Computed values

| crystal | space group | system | functional | remark | top optical phonon [cm-1] | lab value |
|---|---|---|---|---|---|---|
| rutile-type zinc difluoride | - | - | r²SCAN | without LO-TO splitting | 522 | highest zone-centre phonon 522 cm⁻¹ (rutile, single crystal, B2g mode) |
| CeYIr6B4 | P6/mmm | - | MACE-MPA-0 (machine-learned potential) | without LO-TO splitting | 740 | - |
| alpha-cristobalite silicon dioxide | P4<sub>1</sub>2<sub>1</sub>2 | - | GGA-PBE | without LO-TO splitting | 1173 | highest zone-centre phonon 1196 cm⁻¹ (powder, infrared spectroscopy) |
| alpha-PbO2-type stannic oxide | Pbcn | - | GGA-PBEsol | without LO-TO splitting | 713 | SnO2 (rutile, P42/mnm): highest zone-centre phonon 776 cm⁻¹ (single crystal, B2g, Raman) |
| SiGe | P63mc | -4.5% biaxial strain in the (11-20) plane | GGA-PBEsol | without LO-TO splitting | 501 | Si0.5Ge0.5 (diamond-type random alloy, Fd-3m): highest zone-centre phonon 490 cm⁻¹ (film, 300 K, Raman scattering) |
| SnSiC2 | P3m1 | -2.25% biaxial strain in the (0001) plane, other dimensions held | GGA-PBEsol | without LO-TO splitting | 830 | - |
| CuAgPdSb | P3m1 | - | PET-OMAD-S (machine-learned potential) | without LO-TO splitting | 203 | - |
| B2 W<sub>0.5</sub>Mo<sub>0.5</sub> | Pm-3m | -1.5% uniaxial strain along [111] | PET-OMAD-S (machine-learned potential) | without LO-TO splitting | 189 | - |